Calculated properties

According to HSE06 hybrid DFT, the tetragonal W2IrPt (110) surface in P4/mmm, #123 (5.8 Å film) has a work function of 4.72 eV.

According to DFT (PBEsol), the trigonal SrNi2F6 (11-20) surface in P-31m, #162 (10.4 Å film) has a surface energy per unit area of 0.64 J m-2.

According to HSE06 hybrid DFT, an Ir dopant on an Ag site in chalcopyrite AgAlS2 in I-42d, #122 (1 in 10) has a theoretical widest gap in the density of states around EF of 1.742 eV and a theoretical E_gap (HOMO-LUMO) of 1.742 eV. When undoped AgAlS2 (I-42d) is measured, the band gap is 3.13 eV (single crystal, room-temperature gap).

At the TM level, a neutral O monovacancy in trigonal Sr2OsO6 in P-3, #147 (27-atom cell) shows a net spin magnetic moment per cell of 2 μ_B and a largest local magnetic moment (spin contribution) of 0.549 μ_B.

According to PET-OMat-S (machine-learned potential), the rhombohedral BeCd2ZnS4 (11-20) surface in R3m, #160 (3.8 Å film) has a surface energy per unit area of 0.19 J m-2.

At the SOGGA level, an Au dopant on a Co site in tetragonal Ru6CoAg in P4/mmm, #123 (1 in 4) shows a density of electronic states g(E) within roughly 0.4 eV on either side of the Fermi level of 1.362 states/eV per atom.

According to HSE06 hybrid DFT, tetragonal SrIn6Ga2 in P4/mmm, #123 has a density of electronic states g(E) within roughly 0.4 eV on either side of the Fermi level of 0.382 states/eV per atom.

At the SOGGA11 level, tetragonal NdBi2O4I in P4/mmm, #123 shows a magnetization M of 0.37 μB/atom.

According to DFT (PBEsol), a neutral Cu monovacancy in a sheet of CuF3 (32-atom cell) (remark: doubtful: two programs disagree under PBEsol) has a net spin magnetic moment per cell of 11 μ_B and a largest local magnetic moment (spin contribution) of 1.095 μ_B.

According to optPBE-vdW, Cl substituting for S (site 5 of 5) in Pb2Sn2HgS5 in Cm (1 in 15) (remark: doubtful: it includes the strain energy of another functional's geometry) has a substitutional energy of -0.38 eV.

According to DFT (PBEsol), monoclinic Sc3BiS6 in P2_1/m, #11 has an effective mass of electrons of 1.06 m0.

According to HISS, orthorhombic Ca3Sn5 in Cmcm, #63 has a density of electronic states g(E) within roughly 0.4 eV on either side of the Fermi level of 0.309 states/eV per atom.

At the HSE06 hybrid DFT level, trigonal Ba2Pt4InSn in P-3m1, #164 shows a theoretical band gap of 0.00 eV.

According to r²SCAN+D3(BJ), monoclinic Bi2Te3 in Cm, #8 has an isotropic shear modulus μ (Hill approximation) of 15.61 GPa, a Hill Young's modulus EH of 39.51 GPa and a VRH Poisson's ratio of 0.265. Measurements on Bi2Te3 (R-3m) find a shear modulus of 18 GPa (polycrystal, 300 K, resonant ultrasound) and a Young's modulus of 32 GPa.

According to r2SCAN meta-GGA, a neutral Hg monovacancy in tetragonal MgHgS2 in I-42d, #122 (40-atom cell) has a net spin magnetic moment per cell of 2 μ_B and a largest local magnetic moment (spin contribution) of 0.245 μ_B.

At the DFT (PBEsol) level, the trigonal Y3As2Bi (10-10) surface in P-3m1, #164 (3.6 Å film) shows a surface energy per unit area of 1.46 J m-2.

According to HISS+SOC, the orthorhombic K2PdF3Br (010) surface in Amm2, #38 (19.8 Å film) has a theoretical smallest direct gap of 3.300 eV.

At the r2SCAN meta-GGA level, a neutral Sc-on-Pd antisite (13-fold site) in hexagonal ScPd6Sn2 in P-62m, #189 (27-atom cell) shows a mean outward NN displacement Δr around the defect of 0.015 Å and a largest atomic shift in the host crystal of 0.285 Å.

At the optPBE-vdW level, a neutral Ti monovacancy (site 4 of 4) in trigonal HfTi9Ge6 in P312, #149 (32-atom cell, from the pure elements) (remark: doubtful: it includes the strain energy of another functional's geometry) shows a formation enthalpy of 1.99 eV.

At the r2SCAN meta-GGA level, the tetragonal Y4Al2O (100) surface in I4/mmm, #139 (11.4 Å film) shows a work function of 3.05 eV.

At the r2SCAN meta-GGA level, a Bi dopant on a Mn site in orthorhombic Li2MnSiO4 in Pmn2_1, #31 (1 in 4) shows a net spin magnetic moment per cell of 16 μ_B and a largest local magnetic moment (spin contribution) of 4.255 μ_B.

At the DFT (PBEsol) level, a Ge dopant on a N site in tetragonal Ga4NAs2Sb in I-42m, #121 (1 in 4) shows a substitutional energy of 1.15 eV.

According to N12, a Cd dopant on a Li site in orthorhombic K2LiAlP2 in Ibam, #72 (1 in 4) has a theoretical widest gap in the density of states around EF of 1.448 eV and a theoretical E_gap (HOMO-LUMO) of 0.000 eV.

At the r²SCAN+D3(BJ) level, hexagonal ScNb2B6 in P6/mmm, #191 shows a mean atomic volume of 9.2 Å3/atom.